Computed values

crystal	symmetry	system	expt.	theory	remark	result
C7H9NO6S	P-1	-	-	rVV10	without LO-TO splitting	highest zone-center phonon frequency 3133 cm⁻¹
Ti3Cu4	I4/mmm	+0.75% uniaxial strain along [110]	unstrained Ti3Cu4 (I4/mmm): volume = 13.86 Å³/atom (diffraction)	PET-OMat-S (machine-learned potential)	-	volume 14.0 Å³ per atom
CoFe	Cmme	-	Fe0.5Co0.5 (alloy): ordered moment = 2.9 μB (for Fe, neutron diffraction)	WC	-	density of states within about 0.2 eV of the Fermi level 1.137 states/eV per atom; mean Fermi velocity 2.757 10⁵ m/s; spin polarisation near the Fermi level -53.26 %; largest spin moment on one atom 2.422 μB
RuCo2CuAl4	I4/mmm	-	-	WC	-	density of states within about 0.2 eV of the Fermi level 0.373 states/eV per atom
XeC2O4F2	C2/m	-	-	rVV10	-	shortest distance from F to its first shell of neighbours 2.057 Å; longest distance from F to its first shell of neighbours 2.057 Å
Pb2AlTaO6	Fm-3m	-	-	SevenNet-0+D3(BJ) (machine-learned potential)	-	volume 12.2 Å³ per atom
NbGe2O6	P-31m	-	-	PBEsol	-	Poisson's ratio (Hill average) 0.279; longitudinal speed of sound in a polycrystal 8.081 km/s; transverse speed of sound in a polycrystal 4.477 km/s; elastic Debye temperature 685.2 K
tin ditelluride (SnTe2)	Pa-3	-	-	r²SCAN	-	bulk modulus 32 GPa
Hg2Mg5S7	I-4m2	-	-	DD-r²SCANH+SOC	-	computed smallest direct gap 2.685 eV
Zn2Sn2BiAsSb2	P1	-2.4% uniaxial strain along [001]	-	PBEsol	-	density of states within about 0.2 eV of the Fermi level 0.043 states/eV per atom; energy relative to the unstrained cell 3.522 meV/atom; uniaxial stress, positive in tension -1.489 GPa
PbGeAs2	I-42d	-	-	PET-OMat-S (machine-learned potential)	doubtful: it relaxed to a cell whose proportions differ from the given one's by over 8%	volume 27.9 Å³ per atom
ordered NbCoGe0.5Si0.5	Pmc21	-	-	rSCAN	-	computed band gap 0.00 eV
ordered TiS1.5Te0.5	P3m1	at 6 GPa	-	HSE12s	-	computed band gap 0.00 eV
Rb2Au6SnGe	R3m	-	-	PBEsol	-	density of states within about 0.2 eV of the Fermi level 0.183 states/eV per atom
SrCaHf2O6	Pmn21	-	-	TM	doubtful	hole mass (harmonic mean over directions) 3.623 m_e
IrRh3Al12	Imm2	+3.6% shear strain between [100] and [001]	-	r²SCAN	-	computed band gap 0.00 eV